Simulation summary

Ni3Fe in Pmmn was studied in SevenNet-0 (machine-learned potential), where its volume equals 11 Å³ per atom. As measured, Ni3Fe (Pm-3m) has a volume of 11.14 Å³/atom (diffraction).
Within PBE, RhRu2 in P-3m1 is found to have a volume of 14 Å³ per atom.
Within PBEsol, NiCu2 in Immm is found to have a volume of 11 Å³ per atom.
Within PBEsol, GeSi3 in Imm2 is found to have a volume of 21 Å³ per atom.
Within SevenNet-l3i5 (machine-learned potential), Zn4SSeTe2 in P3m1 is found to have a volume of 26 Å³ per atom.
Within PBEsol, CdPbSSe in I-4m2 is found to have a volume of 24 Å³ per atom.
Within PET-OMAD-S (machine-learned potential), TaSiAs in P4/nmm is found to have a volume of 16 Å³ per atom. As measured, it has a volume of 16.03 Å³/atom (diffraction).
Within PBE, rhombohedral antimony is found to have a volume of 32 Å³ per atom. As measured, it has a volume of 29.96 Å³/atom (4 K, diffraction).
Within PBE+D3(BJ), Ta2W2O11 in R-3m is found to have a volume of 16 Å³ per atom.
Hf2ZrTiS8 in P2/m was studied in PBE+D3(BJ), where its volume equals 21 Å³ per atom.
Ga5P2As3 in Imm2 was studied in r²SCAN, where its volume equals 22 Å³ per atom.
Within PBEsol, bcc sodium is found to have a volume of 36 Å³ per atom. In experiments on Na (Im-3m), the volume is 37.71 Å³/atom (5 K, diffraction).
Within SevenNet-0 (machine-learned potential), Pb2SnS2Se in P3m1 is found to have a volume of 27 Å³ per atom.
ε-Ag3Sn in Pmmn was studied in MACE-MPA-0 (machine-learned potential), where its volume equals 19 Å³ per atom. When it is measured, the volume is 18.49 Å³/atom (diffraction).
Within PBE+D3(BJ), SbAsS3 in Pmn21 is found to have a volume of 22 Å³ per atom.
Within PET-OMAD-S (machine-learned potential), SnGe2N4 in Imma is found to have a volume of 11 Å³ per atom.
Within PET-OMAD-S (machine-learned potential), rocksalt barium sulfide is found to have a volume of 32 Å³ per atom. Experiment gives it a volume of 32.58 Å³/atom (diffraction).
Within PET-OMAD-S (machine-learned potential), SnSiO4 in P-421m is found to have a volume of 10 Å³ per atom.
Within r²SCAN, NaLi2Sb in P63mc is found to have a volume of 23 Å³ per atom.
BaSrScTaO6 in F-43m was studied in SevenNet-l3i5 (machine-learned potential), where its volume equals 14 Å³ per atom.
Ga2TeS in Pmn21 was studied in PBEsol, where its volume equals 27 Å³ per atom.
Within PET-MAD-S 1.6 (machine-learned potential), vacancy-ordered double perovskite rubidium hexachlorotitanate is found to have a volume of 28 Å³ per atom. When Rb2TiCl6 (Fm-3m) is measured, the volume is 27.13 Å³/atom (diffraction).
Pb2HfTiO6 in P4mm was studied in LAK, where its volume equals 14 Å³ per atom.
InGaAlP3 in P3m1 was studied in MACE-MPA-0 (machine-learned potential), where its volume equals 23 Å³ per atom.